Simulation summary

vdW-DF2 run on rhombohedral SnSb2Se2Te2 in R3m, #160 finished: volume = 35 Å³ per atom
PBEsol run on orthorhombic VZr2N in Immm, #71 finished: volume = 16 Å³ per atom
HSE06 run on SrMgCu2Zn2 in P-3m1 finished: volume = 20 Å³ per atom
HSE06 run on orthorhombic RhHfBaP2 in F222, #22 finished: volume = 22 Å³ per atom
PET-MAD-S 1.6+D3(BJ) (machine-learned potential) run on hexagonal AlBaBO3F2 in P63/m, #176 finished: volume = 12 Å³ per atom [experiment: volume = 12.12 Å³/atom (diffraction)]
BEEF-vdW run on orthorhombic BiSbSe3 in Pmn21, #31 finished: volume = 31 Å³ per atom
PBEsol run on hexagonal AuLiBa2As2 in P-6m2, #187 finished: volume = 26 Å³ per atom
PBEsol run on Zr8CuAgGa2 in P422 finished: volume = 20 Å³ per atom
MACE-MPA-0 (machine-learned potential) run on tetragonal GaIn4P5 in I-4, #82, uniaxial strain ∥ [100]: -3% finished: volume = 25 Å³ per atom
SevenNet-0 (machine-learned potential) run on orthorhombic NiCo2Fe6Si3 in Imm2, #44 finished: volume = 11 Å³ per atom
r²SCAN run on wurtzite ZnO in P63mc, -1% uniaxial strain along [1-100] finished: volume = 12 Å³ per atom [experiment: unstrained ZnO (P63mc): volume = 11.80 Å³/atom (diffraction)]
r²SCAN+rVV10 run on cubic Zn4TiZr in F-43m, #216 finished: volume = 16 Å³ per atom
PBEsol run on trigonal Ti2HfC3 in P-3m1, #164, at 15 gigapascals finished: volume = 12 Å³ per atom
MACE-MPA-0 (machine-learned potential) run on cubic AgMo3 in Pm-3n, #223 finished: volume = 16 Å³ per atom
r²SCAN run on hexagonal Al2Ti6As in P-62m, #189 finished: volume = 17 Å³ per atom
HSE06 run on VRh in Pmma finished: volume = 13 Å³ per atom [experiment: VRh (P4/mmm): volume = 13.58 Å³/atom (diffraction)]
PET-MAD-S 1.6 (machine-learned potential) run on Li2TiF6 in P-31m finished: volume = 10 Å³ per atom [experiment: Li2TiF6 (P42/mnm): volume = 10.64 Å³/atom (diffraction)]
r²SCAN run on rhombohedral Ge6SiC in R3m, #160, uniaxial strain ∥ [0001]: -0.5% finished: volume = 20 Å³ per atom
HISS+SOC run on cubic GaPtW6 in Pm-3, #200 finished: volume = 15 Å³ per atom
HISS run on cubic CuRhZrSc in F-43m, #216 finished: volume = 17 Å³ per atom
HSE06 run on rhombohedral GaRuSr2 in R3m, #160, -1.5% isotropic strain within the (0001) plane finished: volume = 32 Å³ per atom
r²SCAN run on rhombohedral Ge5Si3C2 in R3m, #160 finished: volume = 17 Å³ per atom
r²SCAN-L run on orthorhombic Ca3SSe2 in Immm, #71 finished: volume = 25 Å³ per atom
SOGGA run on tetragonal Cu3WMg2 in P4/mmm, #123 finished: volume = 14 Å³ per atom
r²SCAN run on tetragonal CuCo3 in P4/mmm, #123 finished: volume = 11 Å³ per atom
LDA run on zincblende CdTe, +1% isotropic strain within the (110) plane finished: volume = 34 Å³ per atom [experiment: unstrained CdTe (F-43m): volume = 34.01 Å³/atom (diffraction)]
r²SCAN run on tetragonal NiCuMoTi3 in I4/mmm, #139, -1% isotropic strain within the (110) plane finished: volume = 14 Å³ per atom
OFR2 run on cubic AuPdCa2 in Fm-3m, #225 finished: volume = 22 Å³ per atom
PBEsol run on rhombohedral GaLaSe2 in R-3m, #166 finished: volume = 28 Å³ per atom
PBEsol run on tetragonal ZrBaO3 in I4/mcm, #140 finished: volume = 15 Å³ per atom [experiment: ZrBaO3 (Pm-3m): volume = 14.73 Å³/atom (diffraction)]
r²SCAN+D3(BJ)-ATM+SOC run on NaLuTe2 in R-3m finished: volume = 30 Å³ per atom
r²SCAN run on Au2ScBO4 in I-4 finished: volume = 12 Å³ per atom